DFT results

r²SCAN+rVV10 predicts that orthorhombic BaCu2Te2 (Pnma, no. 62) has a heat of formation of -0.87 eV/atom.
vdW-DF-cx predicts that orthorhombic CaInSb (Cmcm, no. 63) has a heat of formation of -0.65 eV/atom.
r2SCAN gives rhombohedral Mg2InSbO6 (R3, no. 146) a heat of formation of -2.25 eV/atom.
r2SCAN predicts that orthorhombic Hf3BN2 (Immm, no. 71) has a heat of formation of -1.57 eV/atom.
r²SCAN+rVV10 predicts that trigonal SbTe (P-3m1, no. 164) has a heat of formation of -0.11 eV/atom.
r2SCAN gives monoclinic Cu2AlS3 (Cc, no. 9) a heat of formation of -0.75 eV/atom.
r2SCAN predicts that hexagonal MnSb has a heat of formation of -0.23 eV/atom. In the lab, it shows a formation enthalpy of -27.2 kJ/mol (hexagonal, 298 K).
r²SCANh gives tetragonal TiRhSb (P4/nmm, no. 129) a heat of formation of -0.76 eV/atom.
r²SCAN+U gives tetragonal Ba2La2Cu2Ti2O11 (P4/mmm, no. 123) a heat of formation of -2.99 eV/atom.
r2SCAN predicts that rhombohedral Nd2Fe15Co2 (R-3m, no. 166) has a heat of formation of 0.05 eV/atom.
r2SCAN gives triclinic Lu4Zr3O12 (P-1, no. 2) a heat of formation of -3.82 eV/atom.
r2SCAN gives pyrite-type PtBi2 (Pa-3, no. 205) a heat of formation of -0.27 eV/atom.
r2SCAN predicts that trigonal Ti2Ni3Zn (P-3m1, no. 164) has a heat of formation of -0.39 eV/atom.
r2SCAN predicts that orthorhombic RuGa2 (Fddd, no. 70) has a heat of formation of -0.43 eV/atom. As measured, it has a formation enthalpy of -123 kJ/mol (powder, high-temperature direct synthesis calorimetry).
r2SCAN predicts that Ca2Ni5Cu12 (R-3m) has a heat of formation of -0.06 eV/atom.
r2SCAN predicts that hexagonal SnNbS2 (P63/mmc, no. 194) has a heat of formation of -0.99 eV/atom.
r²SCAN+U gives monoclinic Li2CrO3 (C2/c, no. 15) a heat of formation of -2.25 eV/atom.
HSE06 predicts that rhombohedral Gd3InO6 (R-3, no. 148) has a heat of formation of -3.07 eV/atom.
r2SCAN gives tetragonal LaIr2Si2 (P4/nmm, no. 129) a heat of formation of -1.10 eV/atom.
r²SCAN+rVV10 gives orthorhombic SrPtSn (Pnma, no. 62) a heat of formation of -0.94 eV/atom.
r²SCAN+rVV10 gives chalcopyrite-type ZnSnP2 a heat of formation of -0.27 eV/atom. As measured, it has a formation enthalpy of -86.6 kJ/mol, or -0.224 eV/atom.
HSE06 predicts that orthorhombic Ca3V2O7 (Cmc21, no. 36) has a heat of formation of -2.91 eV/atom.
r2SCAN gives orthorhombic ZrWMo (Imma, no. 74) a heat of formation of -0.13 eV/atom.
HSE06 gives TiVO3 (R-3) a heat of formation of -2.98 eV/atom.
HSE06 gives orthorhombic AgMg2F5 (Cmcm, no. 63) a heat of formation of -3.01 eV/atom.
r2SCAN gives NiAs-type BaO a heat of formation of -2.74 eV/atom. When BaO (Fm-3m) is measured, the formation enthalpy is -548 kJ/mol (298.15 K).
r²SCAN+U predicts that MnAl2O4 spinel (Fd-3m) has a heat of formation of -3.02 eV/atom. As measured, MnAl2O4 (Fd-3m) has a formation enthalpy of -2100 kJ/mol, or -3.1098 eV/atom (298 K).
r²SCAN+rVV10 predicts that GdHfF7 (P21) has a heat of formation of -4.23 eV/atom.
HSE06 predicts that triclinic Ba13Nb14O42 (P-1, no. 2) has a heat of formation of -2.91 eV/atom.
r2SCAN gives o-YMnO3 a heat of formation of -3.03 eV/atom.
r2SCAN predicts that rhombohedral ZrP2Se6 (R3, no. 146) has a heat of formation of -0.61 eV/atom.
r²SCAN+rVV10 gives TlMgPO4·6H2O (Pmn21) a heat of formation of -1.47 eV/atom.